crystal  symmetry  system  experiment  functional  remark  volume per atom [Å³ per atom]
rhombohedral AuSbSe2  R-3m, rhombohedral  -  -  LDA  -  29.7
trigonal YMgSiGe2  P3m1, trigonal  -  -  MACE-MPA-0 (machine-learned potential)  -  22.0
trigonal Zn2SeCl2  P-3m1, trigonal  -  -  r²SCAN+D3(BJ)  -  20.2
triclinic GaBrI2  P-1, triclinic  -  -  HSE06+D3  -  42.7
Mg2CdZn3Te6  P3m1  +2.4% biaxial strain in the (0001) plane  -  r2SCAN  -  32.3
rhombohedral CrRbS2  R3m, rhombohedral  -2% biaxial strain in the (10-10) plane  -  MS-PBEl  -  21.6
tetragonal Mg4Co2Fe  I4/mmm, tetragonal  -  -  r2SCAN  doubtful: it relaxed to a cell whose proportions differ from the given one's by over 8%  17.2
tetragonal GaMn2V  I4/mmm, tetragonal  -  GaMn2V (Fm-3m): volume 14.15 Å³/atom (diffraction)  PBEsol  doubtful  11.8
Mo2RuNi  P4/mmm  -  -  PET-OMAD-S (machine-learned potential)  -  13.5
Cd4SbAsI2  I-4  -  -  PBEsol  -  34.8
cubic SnPtYLi  F-43m, cubic  -  -  MS2  -  18.5
tetragonal AlAuS2  I-42d, tetragonal  -  -  PBEsol  -  20.4
tetragonal TiZrAs  I4/mmm, tetragonal  -  -  AM05  -  17.2
tetragonal Ag2BaAs2  P4/mmm, tetragonal  -  Ag2BaAs2 (I4/mmm): volume 23.02 Å³/atom (295 K, diffraction)  rev-vdW-DF2  -  24.3
PbCO2Cl  C2/m  +2% biaxial strain in the (010) plane  -  MACE-MPA-0 (machine-learned potential)  -  18.4
Ti6InSn  P-6m2  -  -  r2SCAN  -  17.9
Co3Ga  I4/mmm  -  -  HSE06  doubtful  12.3
orthorhombic WZr3N4  Pmm2, orthorhombic  -  -  r2SCAN  -  11.4
trigonal SnGeSi  P3m1, trigonal  +2% biaxial strain in the (0001) plane  -  SevenNet-l3i5 (machine-learned potential)  -  26.6
Hg3Cu  Pm-3m  -  -  MACE-MPA-0 (machine-learned potential)  -  20.7
cotunnite hafnium oxide  Pnma, orthorhombic  +2.4% biaxial strain in the (001) plane  unstrained HfO2 (P21/c): volume 11.53 Å³/atom (diffraction)  MS-B86bl  -  10.2
orthorhombic AlBNP  Pmc2_1, orthorhombic  +1.5% biaxial strain in the (100) plane  -  SCAN+rVV10  -  11.7
rhombohedral InMg3Ba2  R-3m, rhombohedral  -  -  AM05  -  31.6
Ca3Ag2Al  Cmmm  -  -  r2SCAN  -  25.3
trigonal SnGe12Si3  P3m1, trigonal  -  -  PET-MAD-S 1.6 (machine-learned potential)  -  23.1
monoclinic PbZrO3 (lead zirconate)  P2_1/m, monoclinic  -  PbZrO3 (Pbam): volume 14.25 Å³/atom (300 K, diffraction)  MACE-MPA-0 (machine-learned potential)  -  14.5
CdZn3S3Se  R3m  -  -  Stillinger-Weber (force field)  -  21.8
monoclinic AlB2N3  Cm, monoclinic  at 4 GPa  -  r²SCAN+rVV10  -  8.4
In2Te  Cmcm  -  -  BEEF-vdW  -  35.1
rhombohedral Pb3Ge7  R3m, rhombohedral  -  -  HSE06  -  27.7
trigonal Al8Zr3La  P3m1, trigonal  -  -  r2SCAN  -  18.9
tetragonal AlGa2InP4  P-42m, tetragonal  -  -  PET-OMAD-S+D3(BJ) (machine-learned potential)  -  20.9